Crystal	Symmetry	Case	Functional	Remark	Result	expt.
trigonal Ba2CdF6	#164	-	GGA-PBEsol	-	calculated smallest direct gap 5.084 eV	-
trigonal SrAl2C2	#164	+1% biaxial strain in the (0001) plane, other dimensions held	PET-OMat-S (machine-learned potential)	-	energy relative to the unstrained cell 2.528 meV/atom; mean in-plane stress, positive in tension 2.712 GPa	-
ZnGa2STe2Se	P1	-	GGA-PBEsol	-	formation energy -0.48 eV per atom	-
tetragonal AgPd	#129	4 + 4 superlattice	GGA-PBEsol	-	density of states within about 0.4 eV of the Fermi level 0.891 states/eV per atom	-
Sc2InAlN4	Pm	-	HSE06	-	formation energy -1.22 eV per atom	-
tetragonal ZrGaCd2	#139	on the lattice of ZrGaTl2	HSE06	-	lowest optical phonon at the zone centre (negative if imaginary) 61.64 cm⁻¹	-
cubic monosilane (SiH4)	#217	-	DD-RSH-CAM	-	calculated band gap 10.69 eV	-
hexagonal ZrIrAl	#194	-	HSE06	doubtful: it includes the strain energy of another functional's geometry	formation energy -0.83 eV per atom	-
BePbPAs	I212121	-	r²SCAN	-	volume 22.1 Å³ per atom	-
wurtzite silicon carbide	-	+0.8% uniaxial strain along [1-100]	EDIP (force field)	-	volume 10.4 Å³ per atom	unstrained SiC (P63mc): volume 10.34 Å³/atom (diffraction)
monoclinic Ge7Si	#8	-	r²SCAN	-	formation energy 0.00 eV per atom	-
orthorhombic Y2ZrO5	#63	-	optB86b-vdW	-	hole mass (harmonic mean over directions) 1.312 m_e	-
trigonal Li3Lu2ScS6	#162	-	TASK	-	calculated band gap 2.73 eV	-
CoSe	P63/mmc	-	HSE06	-	volume 14.3 Å³ per atom	volume 15.12 Å³/atom (diffraction)
tetragonal CdHgZn2Te4	#111	-	vdW-DF2	-	volume 36.1 Å³ per atom	-
triclinic BaCaGe4O10	#1	-	GGA-PBEsol	-	volume 12.0 Å³ per atom	-
orthorhombic VRuIr2O8	#71	-	TM	doubtful: it includes the strain energy of another functional's geometry	formation energy -1.27 eV per atom	-
tetragonal Mg5CdPt4Au2	#139	at 10 GPa	r²SCAN	-	density of states within about 0.4 eV of the Fermi level 0.221 states/eV per atom	-
Ga2PSb	R3m	-	r²SCAN	-	lattice constant a 4.101 Å; lattice constant c 40.22 Å; density 4.968 g/cm³; mean distance to the nearest neighbour 2.453 Å; shortest distance from Sb to its first shell of neighbours 2.570 Å; longest distance from Sb to its first shell of neighbours 2.655 Å	-
monoclinic GaAl5P5As	#8	+1% biaxial strain in the (001) plane	r²SCAN+D3(BJ)	-	volume 20.9 Å³ per atom	-
tetragonal MgSn4SeTe4	#107	-	r²SCAN	-	lowest optical phonon at the zone centre (negative if imaginary) -72.02 cm⁻¹	-
monoclinic VIr	#11	-	GGA-PBEsol	-	density of states within about 0.2 eV of the Fermi level 1.222 states/eV per atom; mean Fermi velocity 2.879 10⁵ m/s; Drude plasma energy (mean over directions) 5.311 eV; resistivity times mean free path, ρλ (mean over directions) 6.817 10⁻¹⁶ Ω m²	-
rhombohedral SrZnC2O6	#148	-	GGA-PBEsol	-	hole mass (harmonic mean over directions) 2.534 m_e; shear modulus (Hill average) 31.25 GPa; Young's modulus (Hill average) 84.33 GPa; elastic constant C11 176.2 GPa; elastic constant C12 87.71 GPa	-
La2Br4ICl	Amm2	at 2 GPa	r²SCAN	-	lattice constant a 9.230 Å; lattice constant b 4.273 Å; lattice constant c 12.25 Å; density 5.221 g/cm³; mean distance to the nearest neighbour 3.016 Å; shortest distance from Cl to its first shell of neighbours 2.841 Å	-